First-principles data

Pr3GaGe3 (Imm2); r2SCAN; mean atomic volume: 24.5 Å^3/atom
zinc blende ZnTe; r2SCAN+rVV10; mean atomic volume: 28.2 Å^3/atom; vs observed: volume 28.22 Å³/atom (diffraction)
Hg4BeSe5 (I-4); r2SCAN+rVV10; mean atomic volume: 26.0 Å^3/atom
VNi (P4/mmm); r2SCAN; mean atomic volume: 11.6 Å^3/atom
pyrochlore Ho2Ge2O7; r2SCAN; mean atomic volume: 10.9 Å^3/atom
ordered In0.25Ga0.75N (Cm); HSE06; mean atomic volume: 12.3 Å^3/atom
NbV2P (Cmcm); r2SCAN; mean atomic volume: 14.0 Å^3/atom
pyrochlore Tm2Sn2O7; r2SCAN; mean atomic volume: 12.4 Å^3/atom
Cu2MgGeTe4 (I-4); r2SCAN; mean atomic volume: 28.4 Å^3/atom
AlGeSe3 (P-31m); r2SCAN+rVV10; mean atomic volume: 23.5 Å^3/atom
Zn2Si2As3P (C2); r2SCAN+rVV10; mean atomic volume: 20.6 Å^3/atom
Ca3GaN3 (P6_3/m); r2SCAN; mean atomic volume: 16.0 Å^3/atom
Sr5Ta4O15 (P-3m1); r2SCANh; mean atomic volume: 13.3 Å^3/atom
ZrWMo (Imma); r2SCAN; mean atomic volume: 18.4 Å^3/atom
Pt3Cd2 (R32); r2SCAN; mean atomic volume: 19.9 Å^3/atom
NaCu3O2 (Ibam); r2SCAN+U; mean atomic volume: 12.8 Å^3/atom
Fe3Pt4Ga (P4/mmm); r2SCAN; mean atomic volume: 14.1 Å^3/atom
Ca10(PO4)6Se (P-3); r2SCAN; mean atomic volume: 13.0 Å^3/atom; vs observed: volume 13.04 Å³/atom (diffraction)
Sr3Ag (Cmcm); r2SCAN; mean atomic volume: 43.2 Å^3/atom
brannerite-type MnV2O6 (C2/m); r2SCAN+U; mean atomic volume: 11.3 Å^3/atom; vs observed: volume 11.39 Å³/atom (diffraction)
MoPt (Pmma); r2SCAN; mean atomic volume: 15.1 Å^3/atom
Sr3AlN3 (P6_3/m); HSE06; mean atomic volume: 19.1 Å^3/atom
Sc5As4Te (Immm); r2SCAN; mean atomic volume: 21.5 Å^3/atom
Zn3MoN4 (Pmn2_1); r2SCAN+rVV10; mean atomic volume: 12.0 Å^3/atom; vs observed: volume 12.33 Å³/atom (295 K, diffraction)
ScCu3Al2 (P-3m1); r2SCAN; mean atomic volume: 14.4 Å^3/atom
La5NiI5 (C2/m); HSE06; mean atomic volume: 35.3 Å^3/atom
Y4Au3Ge (Pmm2); r2SCAN; mean atomic volume: 23.8 Å^3/atom
Cu7Zn9 (Pm-3m); LDA; mean atomic volume: 12.0 Å^3/atom
In2SiO5 (C2/c); HSE06; mean atomic volume: 12.5 Å^3/atom
CaMgZn4 (F-43m); r2SCAN; mean atomic volume: 17.9 Å^3/atom
AgCuAl2Se4 (I-4); r2SCAN; mean atomic volume: 23.1 Å^3/atom
LiYMo2O8 (P-1); r2SCAN; mean atomic volume: 13.0 Å^3/atom; vs observed: volume 13.00 Å³/atom (diffraction)